Calculated properties

Calculations on Li2PdO2 (Immm) with r2SCAN yield an atomic volume of 10.3 A^3/atom. Measurements on it find a volume of 10.41 Å³/atom (diffraction). Calculations on EuCdSi (P-62m) with r2SCAN yield a crystal density of 6.93 g/cm³, an atomisation energy per atom of 3.11 eV per atom and an electronic DOS g(E_F) of 0.18 per eV per atom. Calculations on CuRhTiO₄ (Imma) with r2SCAN yield a computed minimum direct energy gap of 0.80 eV. Calculations on Li3IrO4 (Cmmm) with r2SCAN yield a maximum local moment m_max of 0.76 μB, a volume magnetization μ_0M of 0.00 T and an energetic preference for ferromagnetism over the lowest-lying alternative ordering of -12 meV per magnetic atom. Calculations on Zr₃Ti₂SiAs₂ (Cmcm) with r2SCAN yield a computed bandgap energy of 0.00 eV. With r2SCAN, we obtain for YInF₆ (R-3) a G-modulus of 15 GPa and a modulus of elasticity in tension of 24 GPa. Calculations on H₄SeO₃I₂ (P1) with r2SCAN+D4 yield a crystal density of 3.42 g/cm³ and a decomposition energy (negative if stable) of 80 meV atom⁻¹. Calculations on Co3OF4 (Imm2) with r2SCAN+U yield an atomic volume of 11.3 A^3/atom.